DFT results

At the optB86b-vdW level, PbGeSe₂ [Pmc2₁] shows an atomic volume of 27.3 Å³/atom.
At the r²SCAN level, Sn₉Au₇Sr₄ [P4̄m2] shows an atomic volume of 25.8 Å³/atom.
According to r²SCAN+rVV10, ZnCa₃O [Pm3̄m] has an atomic volume of 21.9 Å³/atom.
According to r²SCAN, Y5AuSe4 [I4/m] has an atomic volume of 24.5 Å³/atom.
According to r²SCAN, LuHfIr2 [P4/mmm] has an atomic volume of 18.1 Å³/atom.
According to r²SCAN, Cu₁₀MgSr [Pmmm] has an atomic volume of 14.6 Å³/atom.
According to HSE06, Be₂MgN₂ [P3̄m1] has an atomic volume of 7.5 Å³/atom. As measured, Be2MgN2 (P-3m1) has a volume of 7.70 Å³/atom (diffraction).
At the r²SCAN level, BiMn7O12 [Im-3] shows an atomic volume of 10.3 Å³/atom.
At the r²SCAN level, Os₁₁Co₅ [P4/mmm] shows an atomic volume of 12.9 Å³/atom.
At the r²SCAN level, HgIr₂Tb₂ [Immm] shows an atomic volume of 21.4 Å³/atom.
According to r²SCAN, Al₂Cu₂Se₃S [C2] has an atomic volume of 20.7 Å³/atom.
According to r²SCAN, Nb4GaB [Cmcm] has an atomic volume of 15.3 Å³/atom.
According to r²SCAN, NiHoGe₃ [Cmmm] has an atomic volume of 17.6 Å³/atom.
According to r²SCAN, ZnCd₂Se₃ [Cc] has an atomic volume of 26.6 Å³/atom.
According to r²SCAN, dimagnesium diborate [P1̄] has an atomic volume of 9.4 Å³/atom. As measured, it has a volume of 9.52 Å³/atom (296 K, diffraction).
According to r²SCAN, Mg3Ir2O9 [R-3c] has an atomic volume of 11.9 Å³/atom.
At the r²SCAN level, Ga₂Sr₃O₆ [C2/m] shows an atomic volume of 14.0 Å³/atom.
At the r²SCAN level, Sc₄SiTe₃ [P2/c] shows an atomic volume of 24.4 Å³/atom.
According to r²SCAN+rVV10, CuSbTe [C2/m] has an atomic volume of 27.9 Å³/atom.
At the r²SCAN+rVV10 level, In₃Se₂S₂ [C2/m] shows an atomic volume of 23.5 Å³/atom.
At the r²SCAN+rVV10 level, BiIn₂Pt₃ [P6/mmm] shows an atomic volume of 21.1 Å³/atom.
According to r²SCAN+rVV10, Cd₂Si₂As₃P [C2] has an atomic volume of 23.0 Å³/atom.
At the r²SCAN level, PtPd₃₁La₁₆B₃₂C₁₆ [I4̄2m] shows an atomic volume of 13.4 Å³/atom.
At the r²SCAN+U level, Li2CoSi4O10 [P212121] shows an atomic volume of 13.5 Å³/atom.
According to r²SCAN, Nb₇AgLi₂₄O₃₂ [R3m] has an atomic volume of 9.2 Å³/atom.
At the r²SCAN level, VGa₂O₄ [Imma] shows an atomic volume of 10.4 Å³/atom.
According to r²SCAN+rVV10, Al₁₆Pd₇Zr₆ [Fm3̄m] has an atomic volume of 16.2 Å³/atom.
According to r²SCAN+rVV10, diarsenic triselenide [R3̄m] (no spin) has an atomic volume of 23.1 Å³/atom. As measured, As2Se3 (P21/c) has a volume of 25.93 Å³/atom (diffraction).
According to r²SCAN+rVV10, Sb₄SiSe₈ [F4̄3m] has an atomic volume of 28.8 Å³/atom.
At the HSE06 level, Li2ZrTeO6 [R3] shows an atomic volume of 10.7 Å³/atom. In experiments on it, the volume is 10.70 Å³/atom (diffraction).
At the r²SCAN+rVV10 level, Tb(SeO3)Cl [Pnma] shows an atomic volume of 18.2 Å³/atom.
At the r²SCAN+rVV10 level, Hf₄MgN₅ [I4/m] shows an atomic volume of 11.3 Å³/atom.